formula & space group & system & method & remark & result & lab value \\
\hline
monoclinic ordered In₀.₇₅Al₀.₂₅P₀.₅As₀.₅ & Cm & +4.5% biaxial strain in (100), no Poisson relaxation & DFT (PBEsol) & - & total energy per atom referenced to zero strain 44.24 meV per atom; average of the two in-plane principal stresses (tension taken as positive) 5.816 GPa & - \\
rhombohedral C5 Hf8 & R3̄m & - & SevenNet-0 (machine-learned potential) & without LO-TO splitting & highest phonon wavenumber at q = 0 (without LO–TO splitting) 667 1/cm & - \\
hexagonal La₂O₃ & - & - & CHGNet 0.3.0 (machine-learned potential) & - & min. optical phonon freq. at Γ (imag. as negative) 65.98 1/cm & - \\
ZnPtF6 & R-3 & on the lattice of NiPtF6 & HSEsol & - & calculated Eg^dir 4.181 eV & - \\
W3NbS4Te4 & Pm & +2.4% biaxial strain in the (010) plane & PBE+D3(BJ) & - & electronic density of states near the Fermi level (within about 0.4 eV) 0.345 states/eV per atom; total energy per atom referenced to zero strain 6.535 meV per atom; average of the two in-plane principal stresses (tension taken as positive) 2.001 GPa & - \\
Sr2OI2 & Cmmm & - & SevenNet-0 (machine-learned potential) & - & volume per atom 31.6 Å³ per atom & Sr2OI2 (Ibam): volume = 31.09 Å³/atom (173 K, diffraction) \\
CuPtNiGa & F-43m & - & DFT (PBE) & - & a-axis lattice constant 5.954 Å; calculated density 12.18 g/cc; average nearest-neighbor distance ⟨dNN⟩ 2.578 Å & - \\
cubic Al4 La3 O12 Y1 & Im3̄m & P = 6 GPa & DFT (PBEsol) & - & min. optical phonon freq. at Γ (imag. as negative) -133.9 1/cm & - \\
CdSiAs2 & Aem2 & - & PET-OMAD-S (machine-learned potential) & - & min. optical phonon freq. at Γ (imag. as negative) 32.07 1/cm & - \\
trigonal ordered Mg₀.₅Zn₀.₅O & P3m1 & -0.5% (0001) biaxial strain & DFT (PBE) & - & strain component in the direction normal to (0001) 0.501 % & - \\
orthorhombic Fe3 Ni5 Pt8 & Amm2 & - & DFT (PBEsol) & - & calculated density 16.06 g/cc; average nearest-neighbor distance ⟨dNN⟩ 2.615 Å; a-axis lattice constant 2.682 Å; unit-cell parameter b 5.371 Å; lattice parameter c 29.03 Å; average nearest-neighbor distance at the 12-coordinate Ni site 2.639 Å & - \\
tetragonal ordered Hf₀.₅Ti₀.₅O₂ & I4̄m2 & P = 5 GPa & GW (G0W0@PBE) & - & calculated Eg^dir 4.421 eV & - \\
MgGeN2 & P3m1 & +2% biaxial strain in the (0001) plane, other dimensions held & MACE-MPA-0 (machine-learned potential) & - & total energy per atom referenced to zero strain 9.251 meV per atom; average of the two in-plane principal stresses (tension taken as positive) 5.652 GPa & - \\
cubic K3Sb & Fm-3m & - & PBE+D3 & - & electron band mass 0.12 m_0 & - \\
In2PBr & - & sheet, -1.2% biaxial strain in its plane & DFT (PBEsol) & - & total energy per atom referenced to zero strain 2.258 meV per atom; mean normal membrane stress (tension positive) -1.136 N/m & - \\
Sn2VSe6 & - & sheet, +3% biaxial strain in its plane & DFT (PBEsol) & - & electronic density of states near the Fermi level (within about 0.2 eV) 0.522 states/eV per atom; spin polarization around the Fermi energy 52.78 %; maximum local spin moment 0.911 μ_B & - \\
rhombohedral ordered AlAs₀.₅Sb₀.₅ & R3m & -1% (112̄0) biaxial strain & DFT (PBE) & - & min. optical phonon freq. at Γ (imag. as negative) 57.39 1/cm & - \\
Ti3Pt3Ge2Si & I-4m2 & +4.5% biaxial strain in the (001) plane, other dimensions held & DFT (PBE) & - & harmonic mean of the directional hole effective masses 0.645 m_0; total energy per atom referenced to zero strain 66.03 meV per atom; average of the two in-plane principal stresses (tension taken as positive) 12.18 GPa & - \\
L12 PtNi₃ & Pm3̄m & P = 2 GPa & TPSS & - & electronic density of states near the Fermi level (within about 0.2 eV) 1.471 states/eV per atom; ⟨vF⟩ 2.669 10⁵ m/s; spin polarization around the Fermi energy -65.82 %; maximum local spin moment 0.725 μ_B & - \\
fluorite-type SrF₂ & - & - & PBE+D3(BJ)+SOC & - & min. optical phonon freq. at Γ (imag. as negative) 234.3 1/cm & - \\
trigonal S1 Zn1 & P3m1 & uniaxial ε_[11̄00] = +2.4%, ε⊥ = 0 & DFT (r2SCAN) & - & total energy per atom referenced to zero strain 4.427 meV per atom; uniaxial tensile stress (negative in compression) 3.108 GPa & - \\
tetragonal Na4 O4 Rh1 & I4/m & - & DFT (PBE) & - & magnetic moment 0.33 μB/atom & - \\
Mo2S3Te & Imm2 & +1.6% uniaxial strain along [100], other dimensions held & DFT-LDA & - & harmonic mean of the directional hole effective masses 1.824 m_0 & - \\
LaLuO3 & R-3c & - & DFT (r2SCAN) & - & E_f -3.74 eV atom⁻¹ & - \\